HSE06+D3 gives triclinic C₄Cl₄S₃ (P1̄, #2) a V/N of 23 Å³ per atom. In experiments on it, the volume is 21.18 Å³/atom (180 K, diffraction). r²SCAN predicts that orthorhombic Hf₅C₄P (Immm, #71) has a V/N of 14 Å³ per atom. r²SCAN predicts that tetragonal V₃Si (trivanadium silicide) (I4̄2m, #121) has a V/N of 13 Å³ per atom. Experimentally, V3Si (Pm-3n) has a volume of 13.24 Å³/atom (diffraction). MACE-MPA-0+D3(BJ) (machine-learned potential) predicts that tetragonal SnZrO₃ (P4mm, #99) has a V/N of 15 Å³ per atom. r²SCAN predicts that trigonal Sr₃Al₃Si₂VO₁₄ (P321, #150) has a V/N of 12 Å³ per atom. r²SCAN gives Zn4SSePo2 (I-42m) (+2% uniaxial strain along [110]) a V/N of 26 Å³ per atom. r²SCAN predicts that orthorhombic Hf₄InGa (Cmmm, #65) ([010] axis strained uniaxially by -1.2%) has a V/N of 21 Å³ per atom. GGA-PBE predicts that tetragonal LaYMn₄Si₄ (P4/mmm, #123) has a V/N of 16 Å³ per atom. GGA-PBEsol predicts that tetragonal BaAg₂AlSe₄ (I4̄2m, #121) has a V/N of 25 Å³ per atom. r²SCAN predicts that orthorhombic Pd₄Ag₅ (Immm, #71) ((100)-plane biaxial strain: -3%) has a V/N of 16 Å³ per atom. GGA-PBEsol gives LaPd3Ge (Imma) a V/N of 19 Å³ per atom. GGA-PBEsol predicts that orthorhombic K₄AuI₂Cl (Cmmm, #65) has a V/N of 39 Å³ per atom. SevenNet-l3i5+D3(BJ) (machine-learned potential) predicts that HgBr2 (Cmc21) (at 4.5 GPa) has a V/N of 26 Å³ per atom. When HgBr2 (Cmc21) at ambient pressure is measured, the volume is 32.73 Å³/atom (diffraction). PET-MAD-S 1.6 (machine-learned potential) predicts that rhombohedral Hg₃Zn₂Se₅ (R3m, #160) has a V/N of 27 Å³ per atom. MACE-MPA-0 (machine-learned potential) predicts that tetragonal In₂GeO₂ (I4/mmm, #139) has a V/N of 17 Å³ per atom. GGA-PBEsol predicts that Cd8SeTe7 (Fmm2) has a V/N of 34 Å³ per atom.